Calculated properties

Compound	Space group	System	Method	Remark	Result	lab value
tetragonal Fe2As	P4/nmm	(100) surface, 7.3 Å film	PBE	-	surface energy 1.30 J/m2	-
GeO4Si	P21, #4	F_O center (site 1 of 4), substitution level 1/16	PBE	-	net spin moment of the cell 1 μB; largest spin moment on one atom 0.333 μB	-
CdHgSSe	R3m, #160	(11-20) surface plane, 6.4 Å slab	HSEsol	-	computed smallest direct gap 1.958 eV	-
EuZn2PAs	P3m1	(11-20) surface, 6.1 Å film	PBEsol	doubtful	density of states within about 0.2 eV of the Fermi level 1.046 states/eV per atom	-
SeTeZn2	P-4m2, #115	Bi_Te center, substitution level 1/8	PBE	-	computed widest gap near the Fermi level 0.470 eV; computed gap between filled and empty levels 0.000 eV	undoped ZnSe0.5Te0.5 (alloy, F-43m): band gap 2.12 eV
CuNi3Sn2	-	(001) film, thickness ≈ 13 Å, indexed as {001} in the underlying tetragonal cell, Al substituted for the outermost Sn	PBE	-	work function 4.34 eV	-
Al2AsGa2P3	Fmm2, #42	-	PBEsol	-	highest zone-centre vibration of the computed cell 431.8 cm⁻¹; energy of mixing from GaAlP2 and GaAlAs2 in the P-4m2 structure 3.675 meV/atom	-
CuPt-ordered GaInSb2	R3m, #160	-	MACE-MPA-0 (machine-learned potential)	-	volume 33.0 Å³/atom	-
Hf2ZrTi3N6	P2/m	-	PBE	-	lattice constant a 5.420 Å; lattice constant b 3.131 Å; lattice constant c 7.675 Å; β of the conventional cell 90.20 °	-
Te2W	-	sheet	PBE	-	lattice constant a 3.557 Å; height between the outermost atoms 3.631 Å	-
Sb2SeTe2	R3m, #160	-	HSE03	doubtful: the gap is so narrow that the bands may be crossed or inverted	computed smallest direct gap 0.141 eV	Sb2SeTe2 (alloy, R-3m): band gap 0.42 eV (98 K, FTIR)
6H-CdI2	P-3m1, #164	sheet, 4L	PET-OMat-S+D3(BJ) (machine-learned potential)	-	cleavage energy 0.22 J/m2	-
Bi2MnSe2Te2	R-3m, #166	V_Se (q = 0) center, simulation box of 28 atoms	LDA	-	net spin moment of the cell 20 μB; largest spin moment on one atom 4.689 μB	-
CdTe2Zn	R3m, #160	(11-20) surface plane, 6.6 Å slab	PBE	-	ionization energy 5.13 eV	-
Sc2O2S	P63/mmc	Ti substituting for Sc, 1 in 12	HSE06	-	computed widest gap near the Fermi level 1.588 eV; computed gap between filled and empty levels 0.794 eV; largest spin moment on one atom 0.877 μB	-
GaAl5Sb6	Pm	-	HSE06@PBE	-	computed band gap 1.44 eV	-
CHfNZr	R3m, #160	Zr_Hf (q = 0) center, simulation box of 28 atoms	PBE	-	density of states within about 0.4 eV of the Fermi level 0.242 states/eV per atom	-
CeCu5LaNi5	Amm2, #38	-	PBE	-	mean distance from Ce to its 18 nearest neighbours 3.110 Å	-
F4NaY	R-3m, #166	(11-20) surface plane, 7.7 Å slab	LDA	-	mean distance to the nearest neighbour 2.158 Å; distance between the film's outermost nuclei 5.874 Å; shortest distance between two atoms 2.087 Å	-
3R-MoS2	R3m, #160	sheet, 4L	HSE06@PBE	-	computed band gap 1.39 eV	-
Rb2LiFeF6	P-3m1	(11-20) surface, 6.1 Å film	PBE	-	largest spin moment on one atom 3.920 μB	-
alpha-Zr	P63/mmc	(10-10) surface, 5.5 Å film	PBE	-	computed band gap 0.00 eV	bulk Zr (P63/mmc): band gap 0 eV (a metal, no gap)
GeMgO3	C2/m, #12	(100) surface plane, 12.4 Å slab	HSE06	-	ionization energy 9.21 eV	-
AlNbRu2	Fm-3m, #225	Hg_Al center, substitution level 1/8	SevenNet-l3i5 (machine-learned potential)	-	substitution energy 2.98 eV	-